Crystal & Symmetry & Case & Functional & Volume [Å³ per atom] & lab value \\
\hline
Na2Li2TeSe3 & P3m1, no. 156 & at p = 1 GPa & PBE+D3(BJ) & 22 & - \\
VTiGe2 & Cmmm, no. 65 & - & PET-OMAD-S (machine-learned potential) & 15 & - \\
Ga2PAs & P3m1 & - & PET-OMAD-S (machine-learned potential) & 21 & - \\
HfSnS4 & Cmmm, no. 65 & under biaxial strain of -1.5% in the (001) plane & MACE-MPA-0 (machine-learned potential) & 23 & - \\
MgZn4O5 & C2/m, no. 12 & under biaxial strain of -1.5% in the (001) plane & MACE-MPA-0+D3(BJ) (machine-learned potential) & 10 & - \\
Hg4TeSe3 & P-43m, no. 215 & - & PBEsol+D3 & 29 & - \\
BaSrAl7Ge & P4mm & +1% biaxial strain in the (001) plane & PET-OMat-S (machine-learned potential) & 23 & - \\
HfZrTi2O8 & C2/m, no. 12 & - & MACE-MPA-0 (machine-learned potential) & 12 & - \\
B3 magnesium monoxide & - & - & rVV10 & 12 & MgO (Fm-3m): volume 9.31 Å³/atom (296 K, diffraction) \\
GaB5N5P & P3m1, no. 156 & - & DFT-PBE & 8 & - \\
AuNiPdSn & P3m1, no. 156 & under biaxial strain of -1% in the (11-20) plane & PET-OMat-S (machine-learned potential) & 19 & - \\
LuOs2Si2 & I4/mmm, no. 139 & - & DFT-PBE & 17 & - \\
ZnCdGaAl3O8 & R3m, no. 160 & under biaxial strain of +1.5% in the (0001) plane & DFT-PBEsol & 10 & - \\
TiMo3Te8 & Imm2, no. 44 & - & rev-vdW-DF2 & 25 & - \\
InGa2As2Sb & P3m1, no. 156 & +1.2% uniaxial strain parallel to [1-100] & MACE-MPA-0 (machine-learned potential) & 28 & - \\
InGaO3 & R-3, no. 148 & - & DFT-PBE & 12 & InGaO3 (P63/mmc): volume 11.42 Å³/atom (diffraction) \\